Simulation summary

When cubic PtTiSi [F-43m] (+3% biaxial (110) strain at constant perpendicular cell length) is calculated with DD-RSH-CAM, the computed energy band gap is 1.25 eV.
We ran LAK on cubic SnNiPd2 [Fm-3m] and found that its volume is 16.0 Å³ per atom.
We ran HSE06 on tetragonal CuVTa2 [P4_2/mmc] (remark: doubtful) and found that its volume is 15.9 Å³ per atom.
We ran LDA on tetragonal Ga3CdCa [I-4m2] and found that its enthalpy of formation is -0.38 eV atom⁻¹.
We ran r2SCAN on cubic Zn2AuTi [F-43m] and found that its DOS within ~0.2 eV of EF is 0.467 states/eV per atom, its average vF is 4.272 10⁵ m/s, its direction-averaged Drude plasma frequency is 4.380 eV and its direction-averaged resistivity scaling figure of merit (ρ0λ) is 13.07 10⁻¹⁶ Ω m².
We ran optB88-vdW on B2PSb [R3m] (-1% uniaxial strain along [11-20]) and found that its strain-induced change in total energy is 1.208 meV atom⁻¹ and its uniaxial stress σ (positive in tension) is -2.537 GPa.
When tetragonal K2SeI4 [I4/mmm] (+1.12% [001]/[110] shear strain) is calculated with r2SCAN (remark: without LO-TO splitting), the highest Γ-point phonon frequency is 142 cm-1.
We ran r2SCAN+rVV10 on monoclinic TaInO4 [C2/m] and found that its volume is 14.1 Å³ per atom. Experimentally, TaInO4 (P2/c) has a volume of 11.98 Å³/atom (diffraction).
When GaAlP2 [R3m] (at 1.5 GPa) is calculated with r2SCAN, the volume is 20.0 Å³ per atom.
We ran PET-MAD-S 1.6 (machine-learned potential) on hexagonal Cu2Rb2SeTe [P-6m2] and found that its enthalpy of formation is -0.74 eV atom⁻¹.
We ran PET-OMat-S (machine-learned potential) on triclinic GaAgCaSe2S [P1] (remark: without LO-TO splitting) and found that its highest Γ-point phonon frequency is 334 cm-1.
When rhombohedral CdSiF6 [R-3] is calculated with LDA, the computed Eg (direct) is 5.070 eV.
When rhombohedral CdK4As2 [R-3m] (at 4 GPa) is calculated with LAK, the hole conductivity effective mass (directional harmonic mean) is 2.193 mₑ.
We ran HSE06 on cubic Zn4Si [Im-3m] (remark: without LO-TO splitting) and found that its highest Γ-point phonon frequency is 351 cm-1.
When hexagonal AuRbI2 [P6_3/mmc] is calculated with PBEsol, the C33 is 13.35 GPa, the C44 is 0.30 GPa and the Poisson's ratio from the Hill-averaged bulk and shear moduli is 0.442.
When rhombohedral Hg7Se6Te [R3m] (using the Cd7Se6Te cell parameters) is calculated with MACE-MPA-0 (machine-learned potential), the lowest optical phonon frequency at Γ (imaginary shown as negative) is 13.50 cm-1.
We ran r2SCAN on tetragonal HgAg2O4 [I4_1/a] (remark: without LO-TO splitting) and found that its highest Γ-point phonon frequency is 606 cm-1.
When FeRh3Al2 [P4/mmm] (+1.5% uniaxial strain along [100]) is calculated with optPBE-vdW, the volume is 13.7 Å³ per atom.
When cubic AuCa2Sb [Fm-3m] is calculated with revM11, the computed Eg (direct) is 3.675 eV.
We ran HISS+SOC on InAl2BAs4 [Amm2] (on the lattice of InAl2BP4) and found that its computed Eg (direct) is 0.943 eV.
We ran HSE06 on tetragonal ZrGd3O [P-4m2] (-1.5% [001] uniaxial strain) and found that its DOS within ~0.4 eV of EF is 0.662 states/eV per atom, its maximum atom-resolved spin moment is 7.152 Bohr magnetons, its strain-induced change in total energy is 1.456 meV atom⁻¹ and its uniaxial stress σ (positive in tension) is -1.338 GPa.
We ran SevenNet-0 (machine-learned potential) on tetragonal CoZn3N [P4/mmm] and found that its bulk modulus is 121 GPa.
We ran LDA on monoclinic ZnSrP [C2/m] and found that its volume is 22.1 Å³ per atom.
When TaW4Mo [P-3m1] is calculated with PBEsol, the bulk modulus is 298 GPa.